Simulation summary

crystal & symmetry & functional & remark & ΔH$_{f}$ [eV per atom] & measured \\
\hline
spinel CdSc$_{2}$S$_{4}$ & - & HSE06+D3 & - & -1.8 & - \\
rock-salt NaBr & Fm-3m & OFR2 & - & -1.6 & formation enthalpy -361 kJ/mol (compiled standard enthalpy) \\
orthorhombic MoI$_{2}$ & #64 & vdW-DF2 & - & -0.3 & formation enthalpy -105 kJ/mol \\
cubic BaF2 & Fm-3m & rVV10 & - & -4.1 & formation enthalpy -4.1703 eV/atom (298 K) \\
wurtz-kesterite Li$_{2}$ZnSnSe$_{4}$ & - & BLYP & - & -0.9 & - \\
tetragonal TlSe & - & vdW-DF2 & - & -0.3 & formation enthalpy -61.3 kJ/mol, or -0.318 eV/atom (298 K) \\
weissbergite (TlSbS$_{2}$) & - & LAK & it relaxed far from the starting structure & -0.5 & - \\
CdCl2 & R-3m & PET-OMATPES (a learned potential that was trained on r2SCAN), at its own relaxed structure and not DFT's & - & -1.3 & formation enthalpy -392 kJ/mol (trigonal) \\
C15 ZrMo2 & Fd-3m & DFT-LDA & - & -0.1 & formation enthalpy -17.4 kJ/mol, or -0.06011 eV/atom (powder, high-temperature direct synthesis calorimetry) \\
hexagonal perovskite Ba$_{5}$Nb$_{4}$O$_{15}$ & - & DFT-LDA & - & -3.3 & - \\
C14 ScFe$_{2}$ & - & revTPSS & - & -0.2 & - \\
half-Heusler HoNiSb & - & DFT-LDA & - & -1.0 & - \\
C40 NbSi$_{2}$ & - & rVV10 & - & -0.4 & formation enthalpy -32.1 kcal/mol (298 K) \\
spinel ZnCr$_{2}$Se$_{4}$ & - & rev-vdW-DF2 & - & -0.6 & - \\
chalcopyrite CuAlSe$_{2}$ & - & optB86b-vdW & - & -0.6 & - \\
monoclinic Pb$_{5}$S$_{2}$I$_{6}$ & #12 & r2SCAN+rVV10, corrected for spin-orbit coupling & - & -0.6 & - \\
monoclinic Na$_{2}$In$_{2}$GeSe$_{6}$ & #9 & LAK & - & -0.9 & - \\
B1 CsH & - & r2SCAN0 & - & -0.3 & formation enthalpy -54.2 kJ/mol (at 298 K, from a table of recommended values) \\
ZnSeO3 & Pbca & r²SCAN & - & -1.2 & ZnSeO3 (β): formation enthalpy -652.7 kJ/mol (298 K, approximate, derived from dissolution enthalpy, acid solution calorimetry) \\
monoclinic TaCl$_{3}$ & #12 & rVV10 & - & -1.4 & TaCl3 (cubic): formation enthalpy -552.3 kJ/mol (298 K) \\
erlichmanite (OsS$_{2}$) & - & GGA-PBEsol & - & -0.5 & formation enthalpy -146.9 kJ/mol (298 K) \\
alpha-WSi$_{2}$ & - & GGA-PBE & - & -0.3 & formation enthalpy -22.4 kcal/mol (tetragonal) \\
monoclinic Na$_{7}$Co$_{2}$O$_{6}$ & #15 & PBE+U & - & -1.4 & - \\
Bi2Hg3S2Cl8 & C2/m & revPBE+D3 & - & -0.8 & - \\
Ta$_{2}$AlC MAX phase & #194 & DFT-LDA & - & -0.6 & - \\
cubic perovskite SrGeO$_{3}$ & - & MS2 & - & -2.3 & - \\
full-Heusler Co$_{2}$TiGa & - & rev-vdW-DF2 & - & -0.5 & formation enthalpy -217 kJ/mol (give or take 0.027, at 298 K, by direct synthesis calorimetry) \\
EuCdGeS4 & Ama2 & vdW-DF3-opt2 & - & -1.0 & - \\
RuIn3 & P42/mnm & r²SCAN & - & -0.2 & - \\
eta-TiNi$_{3}$ & - & optB88-vdW & - & -0.5 & formation enthalpy -168.8 kJ/mol (298 K, direct synthesis calorimetry) \\
monoclinic CuF$_{2}$ & - & revPBE+D3 & - & -1.3 & formation enthalpy -539 kJ/mol (298 K) \\
CeCu2Si2 (cerium copper silicide) & I4/mmm & optB86b-vdW & - & -0.6 & - \\